PBE0@PBE predicts that ordered W0.5Mo0.5S2 (Cm, monoclinic) has a theoretical bandgap energy of 1.96 eV. In the lab, W0.5Mo0.5S2 (alloy, P63/mmc) shows a band gap of 1.4 eV (photoluminescence at ambient conditions).

HSEsol predicts that ordered PbS0.6Se0.4 (Immm, orthorhombic) has a theoretical bandgap energy of 0.80 eV.

PBE gives KNaPt4Se3S3 (Cm, monoclinic) a theoretical bandgap energy of 0.98 eV.

LDA gives a freestanding sheet of ordered Cd0.5Hg0.5Cl2 (C2/m, monoclinic) (2 layers) a theoretical bandgap energy of 2.35 eV.

PBE0@PBE gives a (100)-oriented YTeF surface (P4/nmm, tetragonal) (8.1 Å film) a theoretical bandgap energy of 2.85 eV.

LDA gives a freestanding sheet of ReAg2Cl6 (R-3, rhombohedral) (2 layers) a theoretical bandgap energy of 0.39 eV.

PBEsol predicts that a thin (100)-oriented layer of Pd3In (about 8 Å thick ({110} on the underlying tetragonal axes), with Ta for the outermost In) has a theoretical bandgap energy of 0.00 eV.

mBJ gives Rb2N2O3S3 (Pm, monoclinic) a theoretical bandgap energy of 2.12 eV.

HSEsol predicts that TiGeO4 (Cmmm, orthorhombic) has a theoretical bandgap energy of 2.74 eV.

PW91 gives fcc Fe a theoretical bandgap energy of 0.00 eV. In the lab, it shows a band gap of 0 eV (gamma, metallic, no gap).

PBE0@PBE gives a (010)-oriented ordered In0.5Ga0.5N surface (Cm, monoclinic) (5.0 Å film) a theoretical bandgap energy of 2.36 eV. Experiment gives In0.5Ga0.5N (alloy, wurtzite, P63mc) a band gap of 1.75 eV (film, 295 K, optical absorption).

PBEsol predicts that a (100)-oriented orthorhombic NiGe surface (Pnma, orthorhombic) (10.6 Å film) has a theoretical bandgap energy of 0.00 eV.

r2SCAN gives wurtzite InP (P63mc) a theoretical bandgap energy of 1.11 eV. As measured, InP (P63mc) has a band gap of 1.42 eV (nanostructure, 300 K, photoluminescence).

PBEsol predicts that a (110)-oriented HfCu surface (Pm-3m, cubic) (11.3 Å film) has a theoretical bandgap energy of 0.00 eV.

PBE+D3 gives GeSi3C3Sn (P3m1) a theoretical bandgap energy of 0.00 eV.

HSE06 gives a freestanding sheet of TlGaSeTe (P3m1, trigonal) (1 layer) a theoretical bandgap energy of 1.94 eV.

HSEsol gives B1 ZnO a theoretical bandgap energy of 2.61 eV. In the lab, ZnO (phase not stated) shows a band gap of 3.37 eV (intrinsic ZnO).

PBE0@PBE gives AlSe (C2/m, monoclinic) a theoretical bandgap energy of 2.61 eV.

rSCAN predicts that Li3Cd3Ag6Sn4 (Cm, monoclinic) has a theoretical bandgap energy of 0.00 eV.

HSE06@PBE gives a (010)-oriented Ca2PbO4 surface (Pbam, orthorhombic) (4.9 Å film) a theoretical bandgap energy of 3.14 eV. When bulk Ca2PbO4 (orthorhombic, Pbam) is measured, the band gap is 2.94 eV (powder).

PBE predicts that a (11-20)-oriented YLuO3 surface (P-3m1, trigonal) (7.2 Å film) has a theoretical bandgap energy of 2.66 eV.

HSE06@PBE gives a thin (10-10)-oriented layer of Sr2MgH6 (about 9 Å thick (on the ordered crystal's own axes), with Cl for the outermost H) a theoretical bandgap energy of 3.32 eV.

HSE06@PBE predicts that a freestanding sheet of GeSb2SeTe3 (Cm, monoclinic) (1 layer) has a theoretical bandgap energy of 0.51 eV.

HSE06@PBE predicts that NaInSe2 (R-3m, rhombohedral) has a theoretical bandgap energy of 1.80 eV.

HSE06@PBE predicts that a freestanding sheet of PtP2SnSe6 (C2, monoclinic) (2 layers) has a theoretical bandgap energy of 1.34 eV.

MS2 gives B3 AlP a theoretical bandgap energy of 2.00 eV. In the lab, AlP (F-43m) shows a band gap of 2.43 eV.

PBE gives WMoO6 (Pmn21) a theoretical bandgap energy of 1.17 eV.

HSE06@PBE gives a (010)-oriented BaGa2As2 surface (P21/c, monoclinic) (14.8 Å film) a theoretical bandgap energy of 1.42 eV.

HSE06 gives the (010) surface of MgSiP2 (Pna21) (12.1 Å film) a theoretical bandgap energy of 2.43 eV. As measured, bulk MgSiP2 (chalcopyrite, I-42d) has a band gap of 2.03 eV.

PBEsol predicts that TiNiSi (F-43m) has a theoretical bandgap energy of 0.78 eV.

PBEsol gives CoNiAl2 (Pmc21) a theoretical bandgap energy of 0.00 eV.

HSE06@PBE gives Hf2ZrS4Te2 (C2/m) a theoretical bandgap energy of 1.13 eV.